CaPtCuSi$_{2}$ (103) (#119) (terminated by Pt over Si) was studied in DFT-r2SCAN, where its workfunction equals 4.0 eV. Within DFT-r2SCAN, YMg$_{5}$Rh (100) (#63) (terminated by YMg$_{5}$Rh over YMg$_{5}$Rh) is found to have a workfunction of 3.6 eV. Co$_{3}$Ga (010) (#59) (terminated by 2 Co over CoGa) was studied in DFT-r2SCAN, where its workfunction equals 4.5 eV. Within DFT-r2SCAN, VGe$_{2}$ (10$\bar{1}$0) (#180) (terminated by half a layer of Ge over Ge) is found to have a workfunction of 4.5 eV. Within DFT-r2SCAN, Y$_{2}$RhGa$_{3}$ (100) (#8) (terminated by Y over Ga) is found to have a workfunction of 3.2 eV. Within DFT-r2SCAN, CaCu5-type YCo$_{5}$ (10$\bar{1}$0) (terminated by Co over 2 Co) is found to have a workfunction of 4.8 eV. Within DFT-r2SCAN, SrCaPd$_{2}$Sn$_{4}$ (100) (#38) (terminated by half a layer of Sn over Sn and SrPd) is found to have a workfunction of 4.4 eV. GdSi (001) (#62) (terminated by GdSi over GdSi) was studied in DFT-r2SCAN, where its workfunction equals 3.2 eV. V$_{2}$Pd$_{3}$ (103) (#139) (terminated by Pd over V, Pd and V) was studied in DFT-r2SCAN, where its workfunction equals 4.4 eV. Within DFT-r2SCAN, Zr$_{5}$Pd$_{9}$P$_{7}$ (102) (#38) (terminated by PdP over 2 P) is found to have a workfunction of 4.2 eV. Lu$_{2}$Cr$_{2}$C$_{3}$ (20$\bar{1}$) (#12) (terminated by C over Cr) was studied in DFT-r2SCAN, where its workfunction equals 4.4 eV. The (110) surface of Sc3MgO (Pm-3m) (ending in ScMgO over 2 Sc) was studied in DFT-r2SCAN, where its workfunction equals 3.1 eV. The (0001) surface of CaRh3B2 (P6/mmm) (ending in half a plane of Rh over CaB2) was studied in DFT-r2SCAN, where its workfunction equals 3.7 eV. Ag$_{3}$BiO$_{4}$ (111) (#218) (terminated by O over 3 Ag) was studied in DFT-r2SCAN, where its workfunction equals 5.3 eV. Within DFT-r2SCAN, MnNb$_{3}$Se$_{6}$ (0001) (#182) (terminated by half a layer of Mn over 3 Se) is found to have a workfunction of 4.0 eV. NiTe$_{2}$ (110) (#205) (terminated by NiTe over Te) was studied in DFT-r2SCAN, where its workfunction equals 4.8 eV. In the lab, NiTe2 (P-3m1) shows a work function of 4.5 eV (single crystal, (0001) face, 300 K, low-energy cutoff in two-photon photoemission).